Simulation summary

monoclinic In$_2$O$_3$ in C2/m, #12 (10 GPa) was studied in DFT (r2SCAN), where its length of lattice vector a equals 13.41 Å, its b-axis length equals 3.259 Å, its cell parameter along the c axis equals 8.191 Å, its density equals 7.873 g/cm³, its nearest-neighbor distance averaged over all atoms equals 2.111 Å and its minimum first-shell distance around O equals 2.047 Å. In the lab, In2O3 (D5_3, Ia-3) at ambient pressure shows a density of 7.179 g/cm³. Within DFT (r2SCAN), tetragonal CoIr$_9$Ru$_2$ in P4/mmm, #123 (ε$_{biax}$ = +0.5% in the (100) plane) is found to have a mean density of states in a window of roughly ±0.4 eV centred on E$_F$ of 0.905 states/eV per atom and a spin polarization near the Fermi level of -2.48 %. orthorhombic AlCuTi$_2$ in Pmmm, #47 (ε$_{biax}$ = +3% in the (001) plane) was studied in DFT (r2SCAN), where its distance from aluminum to the furthest atom in its first coordination sphere equals 2.956 Å and its strain component in the direction normal to (001) equals -1.966 %. hexagonal ZnCuAs in P6$_3$mc, #186 (ε$_{biax}$ = -3% in the (11$\bar{2}$0) plane) was studied in DFT (r2SCAN), where its length of lattice vector a equals 4.081 Å, its cell parameter along the c axis equals 6.929 Å, its density equals 6.604 g/cm³, its nearest-neighbor distance averaged over all atoms equals 2.379 Å, its minimum first-shell distance around As equals 2.375 Å and its distance from arsenic to the furthest atom in its first coordination sphere equals 2.672 Å. An atomically thin sheet of AmOBr was studied in PBEsol+U, where its EA equals 4.61 eV. Within DFT (r2SCAN), rhombohedral Cr$_3$S$_4$ in R$\bar{3}$, #148 (4 GPa) is found to have a V/N of 15.4 Å³ per atom. As measured, Cr3S4 (C2/m) at ambient pressure has a volume of 15.71 Å³/atom (diffraction). Within PET-MAD-S 1.6 (machine-learned potential), monoclinic Al$_4$Ga$_2$Sb$_5$As in Cm, #8 is found to have a wavenumber of the lowest-lying optical phonon at the Brillouin zone centre (negative if imaginary) of 48.41 1/cm. Within HSE12, hexagonal Ga$_4$ScZr in P6/mmm, #191 is found to have a calculated electronic band gap of 0.00 eV. orthorhombic Ni$_3$CoPd$_2$Ir$_2$Si$_4$ in Pmm2, #25 was studied in hybrid DFT (HSE06) (remark: doubtful: it includes the strain energy of another functional's geometry), where its formation energy per atom equals -0.60 eV per atom. Within DFT-PBEsol, monoclinic YBa$_2$SrTe$_4$ in P2/m, #10 is found to have a mean density of states in a window of roughly ±0.2 eV centred on E$_F$ of 0.298 states/eV per atom, a Hill-averaged shear modulus G$_H$ of 22.60 GPa, a Hill Young's modulus E$_H$ of 57.22 GPa, a ν$_H$ of 0.266, a longitudinal acoustic velocity (polycrystalline average) of 3.571 km/s and a S-wave velocity of the polycrystalline material of 2.017 km/s. hexagonal Sn$_4$B$_2$TeSe in P$\bar{6}$m2, #187 was studied in DFT-PBEsol, where its wavenumber of the lowest-lying optical phonon at the Brillouin zone centre (negative if imaginary) equals 41.38 1/cm. Within hybrid DFT (HSE06), Nb4WCr3N4 in Amm2 is found to have a mean density of states in a window of roughly ±0.4 eV centred on E$_F$ of 0.270 states/eV per atom.